r2SCAN meta-GGA run on Mo5Ge3 (C2/c), Mo-site Re (6-fold site), 1/20 substitution finished: density of states N(E) averaged over approximately EF ± 0.4 eV = 0.671 states/eV per atom
GAM run on W2Ru2Cu3Ni (Fmmm) finished: E_form = 0.31 eV per atom
HSE06 hybrid DFT run on Cu6InSn (P-6m2), (11-20) surface, 13.6 Å film finished: theoretical bandgap = 0.00 eV
DFT (PBEsol) run on Sr2Pd, (001) thin film, with a thickness of about 10 Å finished: unit-cell parameter a = 4.702 Å, cell length b = 8.237 Å, mean nearest-neighbor separation = 3.065 Å, separation of the outermost nuclei along the surface normal = 9.045 Å
r2SCAN meta-GGA run on SnGeBi2Se5(010) surface (Cm), 8.7 Å thick film finished: electron affinity χ = 4.28 eV
DFT (PBEsol) run on Hf3TiIn(001) surface (Cmcm), 4.4 Å thick film finished: workfunction = 3.84 eV
DFT (PBEsol) run on La6Co2Pd, (11-20) thin film, ~14 Å thick ({10-10} of the parent hexagonal lattice), outermost La replaced by Y finished: workfunction = 2.89 eV
DFT (PBEsol) run on NbIr4Al5 (P4/mmm), Al-site Ge (site 3 of 3), 1/20 substitution finished: energy of substitution = 2.26 eV
HSE06 hybrid DFT run on Ca2Cu3, (10-10) thin film, t ≈ 11 Å, outermost Ca atoms replaced with Eu finished: spin polarization P close to the Fermi level = -8.17 %, maximum local spin moment = 6.997 μB
DFT (PBEsol) run on diiron boride (I4/mcm), Fe-site Ti, 1/16 substitution finished: energy of substitution = -0.54 eV
HSEsol run on Pd5AuIn6 (P2/m) finished: density of states N(E) averaged over approximately EF ± 0.4 eV = 0.238 states/eV per atom
DFT (PBEsol) run on BiGaSe3 (P-1) finished: unit-cell parameter a = 3.901 Å, cell length b = 7.671 Å, c = 10.03 Å
DFT (PBEsol) run on Cs2PdSb2 (C2/c), Ir substituting for Pd, 1 in 6 finished: energy of substitution = 1.74 eV
DFT-LDA run on Hf2TiVO8 (Pmmm), Hf-site Ta (site 1 of 2), 1/6 substitution finished: density of states N(E) averaged over approximately EF ± 0.4 eV = 0.338 states/eV per atom, spin polarization P close to the Fermi level = 77.45 %, net spin magnetization integrated over the cell = 3.97 μB, maximum local spin moment = 1.265 μB
DFT (PBEsol) run on Ti3CN2 (P4/nmm) finished: wavenumber of the lowest-lying optical phonon at the Brillouin zone centre (negative if imaginary) = 142.8 cm-1
r2SCAN meta-GGA run on Mg3Au2Zn2(110) surface (Cmmm), 11.9 Å thick film finished: surface formation energy = 1.10 J/m2
r2SCAN meta-GGA run on AgAl (C2/m) finished: mean atomic volume = 16.5 Å^3/atom; vs experimental value: AgAl (R-3m): volume 17.18 Å³/atom (diffraction)
r2SCAN meta-GGA run on HfWTi2O8, (100) thin film, film thickness ca. 10 Å, Miller indices {100} referred to the underlying tetragonal lattice (remark: doubtful: the cell isn't fully relaxed) finished: density of states N(E) averaged over approximately EF ± 0.2 eV = 0.182 states/eV per atom, spin polarization P close to the Fermi level = 77.77 %, maximum local spin moment = 0.791 μB
r²SCAN+rVV10 run on LaCu2Sb2S2O4 (Fmmm) finished: density of states N(E) averaged over approximately EF ± 0.4 eV = 0.352 states/eV per atom
r2SCAN meta-GGA run on niobium monoxide (Pm-3m), Nb-site Rh, 1/12 substitution finished: unit-cell parameter a = 4.215 Å, ⟨dNN⟩ (dopant site, 4-fold coordination) = 2.179 Å, ΔV/V (per-atom volumes) = -0.165 %
r2SCAN meta-GGA run on quaternary Heusler MnFeCoSi finished: density of states N(E) averaged over approximately EF ± 0.4 eV = 0.537 states/eV per atom, spin polarization P close to the Fermi level = 78.63 %, maximum local spin moment = 2.769 μB; vs experimental value: ordered moment 2.22 μB (polycrystal, for Mn, 295 K, XMCD sum rules)
r2SCAN meta-GGA run on NbGeTe4 (Cmc2_1), 2D form, 1L (remark: doubtful: it includes the strain energy of another functional's geometry) finished: E_form = -0.25 eV per atom
r2SCAN meta-GGA run on SrIrSiGe2 (Fmm2) finished: density of states N(E) averaged over approximately EF ± 0.4 eV = 0.351 states/eV per atom, formation energy referenced to the I4mm phases of SrIrGe3 and SrIrSi3 = 17.28 meV per atom
HSE06 hybrid DFT run on CdInGaO4 (Cm), Cd-site Ag, 1/4 substitution finished: unit-cell parameter a = 10.89 Å, cell length b = 6.120 Å, c = 6.328 Å, ⟨dNN⟩ (dopant site, 6-fold coordination) = 2.265 Å, ΔV/V (per-atom volumes) = -0.442 %
optB86b-vdW run on ScHfRhCo(110) surface (F-43m), 8.9 Å thick film (remark: doubtful: it includes the strain energy of another functional's geometry) finished: surface formation energy = 1.86 J/m2
r2SCAN meta-GGA run on Ge3Si (P2_1/m), neutral Ge vacancy (site 1 of 3), biaxial ε∥ = +2% in (001) ∥ {10-10}_hex of the parent lattice, cell size 32 atoms (remark: doubtful) finished: net spin magnetization integrated over the cell = 0.497 μB, maximum local spin moment = 0.171 μB
HISS run on CoCrAs2 (Pmn21), (010) surface, 10.7 Å film finished: density of states N(E) averaged over approximately EF ± 0.2 eV = 0.192 states/eV per atom, spin polarization P close to the Fermi level = 34.86 %, maximum local spin moment = 3.677 μB
rVV10 run on In5GaTeSe5 (Cm) finished: mean atomic volume = 31.0 Å^3/atom
r²SCAN+SOC run on ScHfGa6 (P4/mmm), neutral Ga vacancy (next to 8 Ga and 4 Sc), 32-atom simulation cell, with respect to the elemental phases (remark: doubtful: it includes the strain energy of another functional's geometry) finished: energy of formation = 0.56 eV
PET-OMAD-S (machine-learned potential) run on Y2Pd12BiSb (I4/mmm) finished: bulk modulus B0 = 147 GPa
DFT (PBEsol) run on BaPtAl2 (R3m) finished: Debye temperature from elastic constants = 239.2 K
DFT (PBEsol) run on SnHg3Se4(100) surface (I-42m), 6.3 Å thick film finished: electron affinity χ = 4.13 eV